PBEsol+D3 predicts that Al2InAs2P [Pm, No. 6] has a volume per atom of 23 Å3/atom.

PET-OMAD-S (machine-learned potential) predicts that SnO2 (tin dioxide) [C2/m, No. 12] has a volume per atom of 14 Å3/atom. In experiments on SnO2 (P42/mnm), the volume is 11.91 Å³/atom (diffraction).

r²SCAN gives the Pd-Ag compound PdAg3 [Pm-3m, No. 221] a volume per atom of 17 Å3/atom.

optB86b-vdW predicts that the Sc-Pt-Zn compound Sc3PtZn2 [P-3m1, No. 164] has a volume per atom of 18 Å3/atom.

HSE06 predicts that RuGe2 (ruthenium germanide) [C2/m, No. 12] (uniaxial strain ε = -1% along [100]) has a volume per atom of 15 Å3/atom.

r²SCAN predicts that AgP2 (silver diphosphide) [P21/c, No. 14] has a volume per atom of 19 Å3/atom. Measurements on it find a volume of 18.76 Å³/atom (diffraction).

r²SCAN gives Ga2Al5P4Sb3 [R3m] (+4.5% biaxial strain in the (11-20) plane) a volume per atom of 26 Å3/atom.

BEEF-vdW gives InB2P2Sb [P3m1, No. 156] a volume per atom of 19 Å3/atom.

r²SCAN gives ordered ScAl0.5Ga0.5 [P4/mmm, No. 123] a volume per atom of 19 Å3/atom.

r²SCAN gives Te3SeO8 [C2] a volume per atom of 15 Å3/atom. Experimentally, Te3SeO8 (P-1) has a volume of 14.64 Å³/atom (diffraction).

PET-OMat-S (machine-learned potential) gives MoO3 (molybdenum trioxide) [P63, No. 173] (+1.2% equibiaxial strain in (10-10)) a volume per atom of 13 Å3/atom. In the lab, unstrained MoO3 (Pnma) shows a volume of 12.68 Å³/atom (293 K, diffraction).

N12 gives Nb2CuGe (niobium copper germanide) [P4/mmm, No. 123] a volume per atom of 15 Å3/atom.